In4NP2As (P-4m2) by HSE => calculated energy gap 0.3 eV
cubic perovskite BaNbO3 (Pm-3m) by AM05 => cell volume per atom 14 Å3/atom [measured: volume = 13.18 Å³/atom (diffraction)]
BSi2P (I-42d) by GGA-PBEsol (remark: doubtful: the gap is so narrow that the bands may be inverted) => electron band mass 0.29 m_e
NaAlAsH (P6$_{3}$mc), under an applied pressure of 3 GPa by GGA-PBEsol => cell volume per atom 17 Å3/atom
TiSiO4 (I41/a) by GGA-PBEsol => cell volume per atom 9 Å3/atom
Hf$_{6}$N$_{2}$O (P$\bar{3}$1m) by GGA-PBEsol => incompressibility 191 GPa
VTiCN (R$\bar{3}$m) by HSE => calculated energy gap 0.0 eV
InGaB$_{2}$N$_{4}$ (Amm2) by PET-MAD-S 1.6 (machine-learned potential) => incompressibility 233 GPa
C$_{5}$P$_{4}$ (R3c) by PET-OMAD-S+D3(BJ) (machine-learned potential) => cell volume per atom 17 Å3/atom
B$_{4}$P$_{2}$AsSb (Amm2) by GGA-PBEsol => ΔE$_{f}$ 0.0 eV atom⁻¹
AlBN$_{2}$ (R3m), (0001) in-plane biaxial strain of +3% by GGA-PBEsol (remark: without LO-TO splitting) => highest-frequency Γ mode without LO–TO splitting 1018 cm^-1
RhScBr$_{6}$ (C2) by HSE06+D3 => lowest Γ-point phonon frequency excluding acoustic modes (imaginary reported as negative) 61.53 cm^-1
CaNb2O6 (C2/m), -0.5% biaxial strain in the (001) plane by BEEF-vdW => calculated smallest valence-to-conduction band gap at the same k-point 3.808 eV
Au$_{2}$CuAgIn$_{8}$ (I4/mmm) by MACE-MPA-0 (machine-learned potential) => VRH shear modulus G 16.38 GPa, Hill Young's modulus E$_{H}$ 44.41 GPa, maximum zone-centre phonon frequency ω$_{max}$ of the modelled cell 135.5 cm^-1, alloy formation enthalpy from the P4/mmm parent compounds AuCuIn$_{4}$ and AuAgIn$_{4}$ 1.065 meV per atom, ν$_{H}$ 0.356, longitudinal wave velocity of the polycrystalline aggregate 2.943 km s⁻¹
Cu$_{2}$ZnCl$_{4}$ (P$\bar{4}$2m) by LDA => calculated smallest valence-to-conduction band gap at the same k-point 1.405 eV
aurous sulfide (Au$_{2}$S) (Pn$\bar{3}$m), under an applied pressure of 2 GPa by rMS-RPBEl => cell volume per atom 24 Å3/atom [measured: Au2S (Pn-3m) at ambient pressure: volume = 21.09 Å³/atom (diffraction)]